MgZnBr4 [Cmmm] by PBE → crystal density 4.103 g/cm3, avg. NN distance r_NN 2.599 angstrom, unit-cell edge length a 9.240 angstrom, cell parameter along the b axis 9.364 angstrom, c-axis length 3.829 angstrom, average distance from the Br site to its 3 nearest neighbors 2.697 angstrom
SrCaPb2O6 [I-42m], lattice parameters set to SrCaSn2O6 values by LDA → electron band mass 0.24 m₀
Sr2TiNbSe6 [P-3m1] by PBEsol → crystal density 5.475 g/cm3, avg. NN distance r_NN 2.733 angstrom, unit-cell edge length a 6.903 angstrom, c-axis length 5.805 angstrom, average distance from the Sr site to its 12 nearest neighbors 3.454 angstrom
In4Ga3BN8 [Pm] by PBE → electron band mass 0.08 m₀
SiGe [P6_3/mmc], uniaxial strain ∥ [11-20]: +1.2% by PET-OMat-S (machine-learned potential) → atomic volume 22.1 A^3/atom
NiAs-type PtBi by PET-OMAD-S (machine-learned potential) → atomic volume 22.6 A^3/atom [measured: volume = 22.13 Å³/atom (diffraction)]
Co2CrSi [Fm-3m] by PBE → Debye temperature Θ_D from the average sound velocity 538.2 K
MoNbTi2O8 [C2/m], P = 8 GPa by optB88-vdW → magnetization M 0.16 μ_B/atom
Ba2TiTaO6 [P4/mmm], +2% biaxial strain in the (100) plane, other dimensions held by PET-OMat-S (machine-learned potential) → strain energy 11.50 meV/atom, average in-plane stress (tensile positive) 6.333 GPa
Sc2Se2Te [R3m] by HSE06 → calculated lowest direct band-gap energy E_dir 1.799 eV
MgCd3Zn2S6 [P3m1], biaxial ε_∥ = +2%, (0001) plane by PET-OMat-S+D3(BJ) (machine-learned potential) → atomic volume 23.3 A^3/atom
Pt3PdGeSi3 [Pm] by SCAN → calculated energy band gap 0.00 eV
BaSrTi2O6 [Cm], biaxial ε_∥ = +4.5%, (001) plane by PBEsol (remark: without LO-TO splitting) → highest optical phonon frequency at Γ 745 cm⁻¹
Hf3ZrO8 [P1] by PBEsol → maximum first-shell Hf–neighbour separation r_max 2.223 angstrom
CuIn5O8 [F-43m], uniaxial strain ∥ [001]: +1% by MACE-MPA-0 (machine-learned potential) → strain energy 0.386 meV/atom, uniaxial stress (+ tensile, − compressive) 0.896 GPa
inverse spinel MgGa2O4 [Imma] by PBE (remark: doubtful: it includes the strain energy of another functional's geometry) → heat of formation -2.08 eV/atom
V13Cu3 [P4/mmm] by PBE → density of states N(E) averaged over approximately E_F ± 0.4 eV 1.224 states/eV per atom
InAlN2 [P3m1], +1.5% [0001] uniaxial strain, lateral dimensions fixed by AM05 → calculated lowest direct band-gap energy E_dir 0.478 eV [measured: Al0.5In0.5N (alloy, wurtzite, P63mc): optical gap = 2.56 eV (film, sputtered on sapphire, degenerate n-type 10^20-10^21 cm-3, Burstein-Moss shifted)]
Co2PtMn [Pmmm] by PBE (remark: not the ground state) → magnetization M 0.86 μ_B/atom
Hg2SSe [P3m1], -3.6% biaxial strain in the (0001) plane by PBE → atomic volume 27.7 A^3/atom
MnFe2Ni3 [P4/mmm], biaxial ε_∥ = -0.8%, (001) plane by LDA → magnetization M 0.93 μ_B/atom
B2 PtMn, P = 10 GPa by PBE → calculated energy band gap 0.00 eV [measured: PtMn (P4/mmm) at ambient pressure: band gap = 0 eV (metallic, no gap)]
SnGe3SSe3 [Pm], uniaxial strain ∥ [001]: -1.5% by rev-vdW-DF2 → unit-cell edge length a 4.459 angstrom, cell parameter along the b axis 3.900 angstrom, c-axis length 10.84 angstrom, crystal density 5.333 g/cm3, avg. NN distance r_NN 2.558 angstrom, minimum first-shell distance around Se 2.573 angstrom
Ag2Te [I4/mmm] by r²SCAN → Debye temperature Θ_D from the average sound velocity 59.72 K [measured: Ag2Te (α, monoclinic, P21/c): Debye temperature = 150 K (80 K)]
Y2Ga3N5 [I4/mmm] by PBEsol → electron band mass 0.22 m₀
L12 Ag3In [Pm-3m] by PBE → Poisson's ratio (Hill) 0.382, polycrystalline longitudinal elastic wave velocity v_l 3.347 km s⁻¹, polycrystalline transverse sound velocity 1.464 km s⁻¹, Debye temperature Θ_D from the average sound velocity 184.6 K
InTe, sheet by r²SCAN → valence band maximum below the vacuum level 5.67 eV
Mg2Cd2Se3Te [Pmm2] by PBE+D3(BJ) → calculated lowest direct band-gap energy E_dir 1.011 eV
2H-CuAlO2 [P63/mmc], +2% biaxial strain in the (0001) plane by rigid-ion Morse (force field) → atomic volume 10.2 A^3/atom [measured: unstrained CuAlO2 (P63/mmc): volume = 9.99 Å³/atom (diffraction)]
Hf3VSe8, 2D slab, in-plane strain: -0.8%, biaxial by PET-OMAD-S (machine-learned potential) → strain energy 1.080 meV/atom, mean in-plane stress (σ_xx + σ_yy)/2 (negative in compression) -0.591 N/m
Li2GaAlO4 [C2/m] by PBE → minimum first-shell distance around Al 1.942 angstrom, maximum first-shell Al–neighbour separation r_max 1.951 angstrom
BiSbO4 [Pnna], P = 5 GPa by LDA → calculated energy band gap 2.64 eV